Simulation summary

Co2VO3F3 in Pmn21 by PBE+U -> magnetic moment per atom 0.7 μB/atom
MnPtNiIn in F4̄3m by DFT-PBEsol -> magnetic moment per atom 1.0 μB/atom
VMn₆Sn₆ in P6/mmm by DFT-PBE -> magnetic moment per atom 0.9 μB/atom
HgCuAl2O4 in P-6m2 by LAK -> magnetic moment per atom 0.0 μB/atom
PbTi₂ZrO₆ in I4̄2m by DFT-PBEsol -> magnetic moment per atom 0.1 μB/atom
L10 PdFe, moments aligned ferromagnetically by DFT (LDA) -> magnetic moment per atom 1.6 μB/atom; vs measured: Fe0.5Pd0.5 (alloy, Fm-3m): saturation moment per atom = 1.586 μB
MnFe2 in Cmmm, +1.5% biaxial strain in the (001) plane by DFT (LDA) -> magnetic moment per atom 1.7 μB/atom
CdMnTe₂ in R3̄m by DFT-PBE -> magnetic moment per atom 0.0 μB/atom
Li₂TaOsO₆ in R3, under biaxial strain of +1.2% in the (0001) plane by DFT (LDA) -> magnetic moment per atom 0.2 μB/atom
Y₄MnCuTi₂O₁₂ in P1̄, under biaxial strain of -4.5% in the (001) plane, other dimensions fixed by DFT-PBE -> magnetic moment per atom 0.2 μB/atom
Re2Se3Te in P3m1 by PBE+D3(BJ) -> magnetic moment per atom 0.0 μB/atom
Mg₂EuCu₉ in P6₃/mmc by DFT (LDA) -> magnetic moment per atom 0.6 μB/atom
Re₂Co₄TlGa in R3̄m, keeping the Mn₂Co₄TlGa lattice by DFT-PBEsol -> magnetic moment per atom 0.4 μB/atom
Li₂Fe₃TeO₈ in P6₃mc, pressurized to 4.5 GPa by DFT-PBE (remark: doubtful) -> magnetic moment per atom 0.8 μB/atom
Mn3Pt in Pm-3m by LAK (remark: not the ground state) -> magnetic moment per atom 3.1 μB/atom
RuFe in Cmmm by DFT-PBEsol -> magnetic moment per atom 1.5 μB/atom
AuCrS₂ in R3m by DFT-PBE -> magnetic moment per atom 0.8 μB/atom
rhombohedral chromium(III) selenide, under biaxial strain of -1.2% in the (0001) plane by WC -> magnetic moment per atom 1.2 μB/atom
FePt₂Ni₉ in P4/mmm, under uniaxial strain of +2% in the [001] direction by DFT-PBEsol -> magnetic moment per atom 0.8 μB/atom
GaMn in Pm3̄m by DFT-PBE (remark: not the ground state) -> magnetic moment per atom 0.0 μB/atom
Co3PtPd8Ni4 in R3m, at 16 GPa by DFT-PBE -> magnetic moment per atom 0.7 μB/atom
NaMn₃Co₄O₁₂ in Im3̄ by DFT (r2SCAN) -> magnetic moment per atom 0.9 μB/atom
KNiP3O9 in R3, -1.5% biaxial strain in the (11-20) plane by DFT-PBE -> magnetic moment per atom 0.1 μB/atom
MoVS₂Se₂ in P3m1, under biaxial strain of +2.4% in the (0001) plane, other dimensions fixed by DFT (LDA) -> magnetic moment per atom 0.1 μB/atom
rock-salt CrN in Fm-3m by DFT (r2SCAN) (remark: not the ground state) -> magnetic moment per atom 1.5 μB/atom
BaHfV₂O₇ in Imma by DFT (r2SCAN) -> magnetic moment per atom 0.2 μB/atom
VNbSe₄ in P6̄m2, under biaxial strain of +1.6% in the (0001) plane by DFT (LDA) -> magnetic moment per atom 0.1 μB/atom
NaMnH₄ in Cmmm by PW91 -> magnetic moment per atom 0.5 μB/atom
TiMo2ReS8 in P3m1 by PBE+D3(BJ) -> magnetic moment per atom 0.0 μB/atom
MnNiCl₄, nanosheet by r²SCAN+rVV10 -> magnetic moment per atom 1.2 μB/atom
Hg₅MnSe₂Te₄ in Cm by DFT-PBE -> magnetic moment per atom 0.4 μB/atom
AuFe in R-3m, on the lattice of NiFe by DFT (LDA) -> magnetic moment per atom 1.0 μB/atom